Simulation summary

Formula; Symmetry; Case; experimental value; Functional; Remark; Result
hexagonal Nb4GaC2P; P-6m2; at 4.5 GPa; -; DFT-r2SCAN; -; "reflectance at 589 nm 48.21 %; refractive index at 589 nm 3.621; extinction coefficient at 589 nm 2.571; refractive index at 193 nm 2.311; extinction coefficient at 193 nm 2.275"
monoclinic Hg2TlAlCl4; Cm; -; -; DFT-PBEsol; -; mean distance from the Tl site to its 8 nearest neighbours 3.238 Å
Cu4Fe3Ni; P-4m2; -; -; OFR2; doubtful: it includes the strain energy of another functional's geometry; formation energy 0.12 eV per atom
cubic ZrIrCuIn; F-43m; -; -; DFT-HSE06; doubtful: it includes the strain energy of another functional's geometry; formation energy -0.56 eV per atom
Rb3TlNa2Li2Te4; Fmm2; -; -; DFT-HSE06; -; "density 4.155 g/cm³; mean distance to the nearest neighbour 3.214 Å; lattice constant a 10.08 Å; lattice constant b 10.07 Å; lattice constant c 16.22 Å; mean distance from the Tl site to its 9 nearest neighbours 3.670 Å"
Mn3Sn2Se2; R-3m; no spin; -; MS0; -; calculated band gap 0.00 eV
monoclinic C4H9NO4Se; Pc; at 3 GPa; -; r²SCAN+D3(BJ)-ATM; -; hole mass (harmonic mean over directions) 1.542 m_e
monoclinic K2TeBr4I2; C2/m; biaxially strained by -1% in the (010) plane; -; DFT-PBEsol; doubtful; electron effective mass 0.49 electron masses
triclinic C14H30Cl2N4O8; P1; at 3 GPa; C14H30Cl2N4O8 (P1) at ambient pressure: volume 8.63 Å³/atom (293 K, diffraction); PET-MAD-S 1.6+D3(BJ) (machine-learned potential); -; volume 7.3 Å³ per atom
Cs3Ag2I; P4/mmm; -; -; MACE-MPA-0+D3(BJ) (machine-learned potential); -; "shear modulus (Hill average) 7.18 GPa; Young's modulus (Hill average) 17.59 GPa; elastic constant C11 20.09 GPa; elastic constant C12 6.16 GPa; elastic constant C13 6.44 GPa; elastic constant C33 17.59 GPa"
tetragonal MnFe4Co2Pd; I4/mmm; -; -; rVV10; -; calculated band gap 0.00 eV
cubic AuSnSb; P213; biaxially strained by +1% in the (001) plane; -; PET-MAD-S 1.6 (machine-learned potential); -; "energy relative to the unstrained cell 1.747 meV/atom; mean in-plane stress, positive in tension 1.109 GPa"
monoclinic Ni6InSn2; C2/m; -; -; DFT-PBEsol; -; formation energy -0.07 eV per atom
rhombohedral In4Al3As4Sb3; R3m; -; -; PET-OMAD-S (machine-learned potential); -; formation energy -0.17 eV per atom
orthorhombic ordered HgSn0.5Si0.5P2; Aem2; -; -; DFT-PBEsol; -; volume 23.0 Å³ per atom
monoclinic CaMg2S3; C2/m; -; -; DFT (LDA); doubtful: it includes the strain energy of another functional's geometry; formation energy -1.83 eV per atom
trigonal Sr3Ta2TiO9; P-3m1; -0.8% [11-20] uniaxial strain; -; DFT-HSE06; -; volume 12.6 Å³ per atom
tetragonal LiCd2AlTe4; I-42m; -; -; DFT-r2SCAN; -; calculated smallest direct gap 2.068 eV
Re4S5Se2Te; P3m1; -; -; r²SCAN+rVV10; -; density of states within about 0.4 eV of the Fermi level 0.763 states/eV per atom
rhombohedral Ca4MgIn3; R-3m; -; -; DFT-PBEsol; -; volume 27.7 Å³ per atom
AgCu; P4/mmm; +2% uniaxial strain along [100]; -; DFT-PBEsol; doubtful; uniaxial stress, positive in tension 2.006 GPa
orthorhombic ordered Cs2AgAs0.5Sb0.5; Amm2; -; -; DFT-PBEsol; -; hole mass (harmonic mean over directions) 1.070 m_e
monoclinic ordered ZnVSe1.5S1.5; Pm; -; -; DFT-HSE06; -; calculated band gap 0.00 eV
orthorhombic ordered Hg0.75Zn0.25Te; Fmm2; -; -; WC; -; volume 32.2 Å³ per atom
D023 Pd3In; -; +1% [001] uniaxial strain; -; DFT-r2SCAN; -; volume 16.1 Å³ per atom
tetragonal Ti4RuAu; P4/mmm; under uniaxial strain of +3.6% in the [001] direction, other dimensions fixed; -; DFT-r2SCAN; doubtful; energy relative to the unstrained cell 11.05 meV/atom
TaB2; P6/mmm; on the lattice of CrB2; unstrained TaB2 (phase not stated): band gap 0 eV (metallic, no gap); r²SCAN+rVV10; -; calculated band gap 0.00 eV
Ba2IrAu; R3m; +2.4% biaxial strain in the (0001) plane, other dimensions held; -; DFT-PBEsol; doubtful: the average over energy may be far from the value at the Fermi level itself, and can even change the other way; density of states within about 0.2 eV of the Fermi level 0.690 states/eV per atom
hexagonal CoPdNi6; P-6m2; -; -; PET-OMat-S (machine-learned potential); -; volume 11.4 Å³ per atom
orthorhombic ordered HgGeSe0.5S0.5; Fmm2; -; -; DFT-HSE06; -; calculated band gap 0.00 eV
trigonal HfVSe3Te; P3m1; -; -; DFT-HSE06; -; "density of states within about 0.2 eV of the Fermi level 0.255 states/eV per atom; spin polarisation near the Fermi level 50.71 %; largest spin moment on one atom 1.828 μB"
CaCN2; P63/mmc; -; -; PET-MAD-S 1.6 (machine-learned potential); -; "shear modulus (Hill average) 24.91 GPa; Young's modulus (Hill average) 66.52 GPa; elastic constant C11 91.99 GPa; elastic constant C12 33.02 GPa; elastic constant C13 50.94 GPa; elastic constant C33 203.5 GPa"